First-principles data

Formula, Space group, System, Functional, Result, experiment
SiO2, P6422, +4.5% uniaxial strain along [1-100], GGA-PBE, volume 14.2 Å³ per atom, unstrained SiO2 (P6222): volume = 13.23 Å³/atom (diffraction)
Al2PtHf, Pmc21, on the lattice of TiPtAl2, GGA-PBEsol, mean distance to the nearest neighbour 2.662 Å; mean distance from the Hf site to its 12 nearest neighbours 2.790 Å, -
ScGe2TaO6, Fm-3m, at 16 GPa, GGA-PBE, lattice constant a 7.827 Å; density 6.472 g/cm³; mean distance to the nearest neighbour 2.103 Å; shortest distance from Ta to its first shell of neighbours 1.930 Å; longest distance from Ta to its first shell of neighbours 1.930 Å; change in volume -7.954 %, -
Co2FeB, Pnma, -, GGA-PBE, net moment 1.13 μB per atom, -